DFT results

compound & symmetry & case & theory & remark & result & experiment \\
\hline
Co2NiAgAl4 & Pmm2 & - & LDA & - & theoretical band gap 0.00 eV & - \\
triclinic Cu$_{2}$HgSiS$_{2}$TeSe & P1, triclinic & ε$_{biax}$ = -1.5% in the (001) plane & HSE06 & - & electron effective mass m* 0.16 m₀ & - \\
trigonal Ba$_{3}$CaGe$_{2}$O$_{9}$ & P$\bar{3}$m1, trigonal & - & r²SCAN & - & theoretical band gap 0.00 eV & - \\
trigonal Ni$_{2}$InCuSn$_{4}$ & P$\bar{3}$m1, trigonal & - & SevenNet-l3i5 (machine-learned potential) & - & Voigt–Reuss–Hill shear modulus 21.90 GPa; Hill-averaged Young's modulus 59.60 GPa; elastic stiffness coefficient c$_{11}$ 97.41 GPa; elastic stiffness coefficient c$_{12}$ 58.24 GPa; elastic stiffness coefficient c$_{13}$ 55.43 GPa; elastic stiffness coefficient c$_{33}$ 110.7 GPa & - \\
trigonal ordered Pt$_{2}$CuSe$_{1.5}$S$_{1.5}$ & P3m1, trigonal & keeping the Pt$_{4}$Ag$_{2}$Se$_{3}$S$_{3}$ lattice & r²SCAN & - & mean density of states in a window of roughly ±0.4 eV centred on E$_{F}$ 0.319 states/eV per atom & - \\
Ba2SrWO6 & C2/m & +0.75% biaxial strain in the (010) plane & LDA & - & strain energy per atom 1.188 meV/atom; average in-plane stress (tensile positive) 1.646 GPa & - \\
monoclinic VWGe$_{4}$ & C2/m, monoclinic & ε$_{biax}$ = -1.6% in the (100) plane & PET-MAD-S 1.6 (machine-learned potential) & - & strain energy per atom 8.188 meV/atom; average in-plane stress (tensile positive) -5.724 GPa & - \\
monoclinic gold(III) chloride (AuCl$_{3}$) & P2$_{1}$/c, monoclinic & - & r2SCAN+D3(BJ) & - & cell length a 6.471 Å; c lattice constant 6.359 Å; ρ$_{calc}$ 4.857 g/cm3; nearest-neighbor distance averaged over all atoms 2.283 Å; angle between the a and c axes of the conventional cell 113.0 °; min. Au–1NN distance 2.258 Å & a = 6.57, b = 11.04, c = 6.44 Å (X-ray cell quoted from Acta Cryst. 11, on the paper's own axes), density = 4.7 g/cm³ \\
tetragonal Hf$_{2}$Fe$_{2}$RhPdAl$_{2}$ & P$\bar{4}$m2, tetragonal & - & mBEEF & - & mean density of states in a window of roughly ±0.2 eV centred on E$_{F}$ 0.311 states/eV per atom; spin polarization P close to the Fermi level 90.50 %; largest local spin magnetic moment μ$_{spin}$ 0.935 μ_B & - \\
monoclinic chlorine (Cl) & P2$_{1}$/c, monoclinic & - & rev-vdW-DF2 & - & V/N 26.5 A^3/atom & Cl (Cmce): volume = 27.53 Å³/atom (22 K, diffraction) \\
trigonal Co$_{2}$Ga$_{2}$Ge & P$\bar{3}$m1, trigonal & ε$_{biax}$ = -2% in the (0001) plane & LDA & - & mean density of states in a window of roughly ±0.2 eV centred on E$_{F}$ 0.600 states/eV per atom & - \\
AuCd-type MoPt & - & - & GGA-PBEsol & - & V/N 14.9 A^3/atom & - \\
Ti6PdSe2 & P-62m & - & LDA & - & theoretical band gap 0.00 eV & - \\
Mn3Sn2 & Pnma & -1.5% biaxial strain in the (001) plane & HSE06 & doubtful & strain energy per atom 3.512 meV/atom; average in-plane stress (tensile positive) -1.778 GPa & - \\
orthorhombic Sc$_{3}$BiTe$_{2}$ & Immm, orthorhombic & - & TASK & - & theoretical band gap 0.00 eV & - \\
cubic Ba$_{2}$UNiO$_{6}$ & Fm$\bar{3}$m, cubic & - & CHGNet 0.3.0 (machine-learned potential) & - & K$_{0}$ 113 GPa & - \\
cubic LaLi$_{5}$ & F$\bar{4}$3m, cubic & - & HSE06 & doubtful: the average over energy may be far from the value at the Fermi level itself, and can even change the other way & mean density of states in a window of roughly ±0.2 eV centred on E$_{F}$ 0.449 states/eV per atom & - \\
tetragonal Ta$_{3}$Ni$_{4}$ & I4/mmm, tetragonal & ε$_{biax}$ = +1.6% in the (110) plane & r²SCAN & - & cell length a 3.149 Å; c lattice constant 19.69 Å; ρ$_{calc}$ 13.23 g/cm3; nearest-neighbor distance averaged over all atoms 2.561 Å; min. Ta–1NN distance 2.560 Å; distance from Ta to its farthest first-shell neighbor 3.198 Å & - \\
In2Ga2N3As & R3m & - & vdW-DF-C09 & - & formation enthalpy -0.23 eV/atom & - \\
triclinic C$_{10}$H$_{12}$N$_{2}$O$_{8}$S$_{2}$ & P$\bar{1}$, triclinic & ε$_{biax}$ = -2% in the (001) plane & rVV10 & - & theoretical lowest direct bandgap 3.320 eV & - \\
rhombohedral Hg$_{6}$Cu & R$\bar{3}$m, rhombohedral & - & r²SCAN & - & formation enthalpy 0.14 eV/atom & - \\
monoclinic Sr$_{2}$LaTaO$_{6}$ & C2/m, monoclinic & - & HSE06 & - & theoretical lowest direct bandgap 5.434 eV & - \\
CFN & P4/nmm & - & OFR2 & doubtful & orientationally averaged effective hole mass (harmonic average) 2.826 m₀ & - \\
cubic cesium manganese bromide (CsMnBr$_{3}$) & Pm$\bar{3}$m, cubic & keeping the CsMnCl$_{3}$ lattice & GGA-PBEsol & doubtful & electron effective mass m* 4.42 m₀ & - \\
monoclinic Ta$_{5}$Rh & C2/m, monoclinic & - & PBEsol+DMFT & - & largest screened d-shell local moment in the paramagnetic phase 0.035 μ_B; largest unscreened (instantaneous) d-shell local moment 1.273 μ_B; m*/m$_{band}$ 1.012 & - \\
monoclinic Au$_{3}$Ni$_{4}$In$_{2}$ & C2/m, monoclinic & ε$_{biax}$ = -2% in the (001) plane & PET-OMAD-S (machine-learned potential) & - & strain energy per atom 8.545 meV/atom; average in-plane stress (tensile positive) -4.804 GPa & - \\
In2Ga2B4AsP7 & P1 & P1 order with 25% unlike pairs & HSE06 & - & formation enthalpy -0.15 eV/atom & - \\
tetragonal MnCu$_{4}$Al$_{5}$ & P4/mmm, tetragonal & ε$_{biax}$ = -0.75% in the (100) plane & r²SCAN & - & theoretical band gap 0.00 eV & - \\
monoclinic C$_{4}$H$_{6}$N$_{2}$Se$_{3}$ & P2$_{1}$/c, monoclinic & - & rVV10 & doubtful: two programs disagree under rVV10 & electron effective mass m* 2.70 m₀ & - \\
Ru4Rh2NiAl7 & C2/m & - & HSE06 & - & theoretical band gap 0.00 eV & - \\
tetragonal Mn$_{2}$Ni$_{2}$Au & P4/mbm, tetragonal & keeping the Ti$_{2}$Ni$_{2}$Au lattice & OFR2 & - & net magnetic moment μ 1.75 μ_B/atom & - \\
Hf2Ti2Cu3 & P3m1 & - & r2SCAN+SOC & doubtful: it includes the strain energy of another functional's geometry & formation enthalpy -0.05 eV/atom & - \\